Simulation summary

Crystal & Symmetry & Case & Functional & Remark & Result & expt. \\
\hline
Ga4AlAs5 & I-4 & +1.5% biaxial strain in the (001) plane & GW (G0W0@PBE) & - & theoretical lowest direct band-gap energy E$_{dir}$ 1.303 eV & Al0.2Ga0.8As (alloy, F-43m): band gap = 1.7 eV (film, host layers of quantum well solar cell) \\
Pb$_4$CdTe$_5$ & I4/mmm, #139 & - & DFT-HSE06 & - & theoretical lowest direct band-gap energy E$_{dir}$ 1.315 eV & - \\
C13H11Br2N2Sb & Cm & at 8 GPa & DFT (LDA) & - & theoretical lowest direct band-gap energy E$_{dir}$ 1.857 eV & - \\
rock-salt BaO & Fm-3m & - & DFT-HSE06 & - & theoretical lowest direct band-gap energy E$_{dir}$ 3.329 eV; hole effective mass (harmonic mean over directions) 0.952 mₑ & smallest direct gap = 3.98 eV (NaCl type, single crystal, 2 K, direct gap at X point) \\
K$_2$SrCd$_2$Te$_4$ & C2/m, #12 & -0.8% biaxial strain in the (010) plane & DFT-HSE06 & - & theoretical lowest direct band-gap energy E$_{dir}$ 2.069 eV; strain energy per atom 0.705 meV atom⁻¹; average in-plane stress (tensile positive) -0.294 GPa & - \\
Cs$_2$HfBr$_5$I & I4mm, #107 & -2% biaxial strain in the (110) plane & DFT-HSE06 & - & theoretical lowest direct band-gap energy E$_{dir}$ 3.788 eV; hole effective mass (harmonic mean over directions) 0.941 mₑ; strain energy per atom 1.584 meV atom⁻¹; average in-plane stress (tensile positive) -0.310 GPa & - \\
Ba$_2$BiTaO$_6$ & R-3, #148 & at 6 GPa & vdW-DF-cx & - & theoretical lowest direct band-gap energy E$_{dir}$ 2.390 eV & Ba2BiTaO6 (R-3): band gap = 3.2 eV (film, 40 nm, optical absorption) \\
ordered AlAs$_{0.875}$Sb$_{0.125}$ & R3, #146 & - & DFT-r2SCAN & - & theoretical lowest direct band-gap energy E$_{dir}$ 0.522 eV & - \\
K4CuAgSbBi & Cm & +1.5% uniaxial strain along [001], other dimensions held & DFT-HSE06 & - & theoretical lowest direct band-gap energy E$_{dir}$ 1.755 eV & - \\
CdBr2 & I-42d & - & QSGW & - & theoretical lowest direct band-gap energy E$_{dir}$ 5.583 eV & CdBr2 (R-3m): band gap = 4.5 eV \\
ordered SrAgBiSe$_{1.5}$S$_{1.5}$ & Pm, #6 & - & DFT-HSE06 & - & theoretical lowest direct band-gap energy E$_{dir}$ 1.770 eV & - \\
MgZn$_5$S$_6$ & C222, #21 & -1% uniaxial strain along [001] & DFT-HSE06 & - & theoretical lowest direct band-gap energy E$_{dir}$ 3.516 eV; hole effective mass (harmonic mean over directions) 0.587 mₑ; optical transition energy (median) 7.615 eV & - \\
KAlTe$_2$ & P4$_2$/m, #84 & +3% biaxial strain in the (001) plane & DFT-HSE06 & - & theoretical lowest direct band-gap energy E$_{dir}$ 3.195 eV; hole effective mass (harmonic mean over directions) 1.034 mₑ; strain energy per atom 2.558 meV atom⁻¹; average in-plane stress (tensile positive) 0.264 GPa & - \\
RbAgHgSe$_2$ & I-4m2, #119 & on the lattice of RbAgHgTe2 & DFT-HSE06 & - & theoretical lowest direct band-gap energy E$_{dir}$ 0.820 eV & - \\
Ge7Si & P-4m2 & +2% uniaxial strain along [100], other dimensions held & HSE03 & - & theoretical lowest direct band-gap energy E$_{dir}$ 0.765 eV & - \\
HgGaBr$_4$ & P-1, #2 & +4.5% biaxial strain in the (001) plane, other dimensions held & HSE06+D3 & - & theoretical lowest direct band-gap energy E$_{dir}$ 3.559 eV; strain energy per atom 4.627 meV atom⁻¹; average in-plane stress (tensile positive) 0.500 GPa & - \\
Cs$_3$InBr$_6$ & Fm-3m, #225 & - & DFT-HSE06 & - & theoretical lowest direct band-gap energy E$_{dir}$ 4.040 eV & - \\
TlPbBr$_3$ & Pnma, #62 & - & DFT-HSE06 & - & theoretical lowest direct band-gap energy E$_{dir}$ 3.604 eV & - \\
Cs$_3$AgGe$_4$ & Pmmn, #59 & - & DFT-r2SCAN & - & theoretical lowest direct band-gap energy E$_{dir}$ 1.483 eV & - \\
MgZn6S6Se & R3m & +1% biaxial strain in the (0001) plane & DFT-HSE06 & - & theoretical lowest direct band-gap energy E$_{dir}$ 2.789 eV & - \\
BaB$_2$O$_4$ & R3c, #161 & +2% uniaxial strain along [0001], other dimensions held & DFT-PBEsol & - & theoretical lowest direct band-gap energy E$_{dir}$ 4.848 eV & - \\
SrPtO3 & P6322 & on the lattice of CaPtO3 & DFT-HSE06 & - & theoretical lowest direct band-gap energy E$_{dir}$ 4.250 eV; hole effective mass (harmonic mean over directions) 1.879 mₑ & - \\
K$_3$Na$_2$AuO$_2$Te & P-4m2, #115 & -2% biaxial strain in the (001) plane & HLE17 & - & theoretical lowest direct band-gap energy E$_{dir}$ 2.850 eV & - \\
MgV$_2$O$_4$ & Cmcm, #63 & spins alternating (010) planes & HSE12s & doubtful & theoretical lowest direct band-gap energy E$_{dir}$ 3.271 eV & - \\